MoTe8V2W [No. 25] was studied in rev-vdW-DF2, where its computed band gap equals 0.00 eV.
Within r²SCAN, AlGa2InN3P [No. 6] is found to have a volume of 14.2 Å³/atom.
AgO3Ta [No. 167] was studied in PBEsol, where its volume equals 12.0 Å³/atom. As measured, AgO3Ta (R3c) has a volume of 12.10 Å³/atom (diffraction).
Within SevenNet-l3i5 (machine-learned potential), Mo6TaTi [No. 123] is found to have an elastic constant C44 of 30.66 GPa, a Poisson's ratio (Hill average) of 0.414, a longitudinal speed of sound in a polycrystal of 5.168 km/s, a transverse speed of sound in a polycrystal of 1.980 km/s and an elastic Debye temperature of 264.7 K.
Mo3P [No. 121] (-0.5% (001) biaxial strain) was studied in PBE, where its density of states within about 0.4 eV of the Fermi level equals 0.707 states/eV per atom, its energy relative to the unstrained cell equals 1.058 meV/atom and its mean in-plane stress, positive in tension equals -2.152 GPa.
Within PBE, HfO8TiZr2 [No. 111] (-0.75% (001) biaxial strain) is found to have a strain normal to the (001) plane of 0.606 %.
gamma-CuBr [F-43m] (+2% uniaxial strain along [111]) was studied in r²SCAN, where its volume equals 23.0 Å³/atom. Experimentally, unstrained CuBr (F-43m) has a volume of 23.09 Å³/atom (diffraction).
β′-AlNi2Ti was studied in PBEsol, where its density of states within about 0.2 eV of the Fermi level equals 0.854 states/eV per atom, its mean Fermi velocity equals 2.891 10⁵ m/s, its shear modulus (Hill average) equals 71.60 GPa, its Young's modulus (Hill average) equals 189.6 GPa, its elastic constant C11 equals 233.3 GPa and its elastic constant C12 equals 152.6 GPa. As measured, AlNi2Ti (phase not stated) has a Young's modulus of 262.3 GPa (reaction phase in brazed joint, nanoindentation).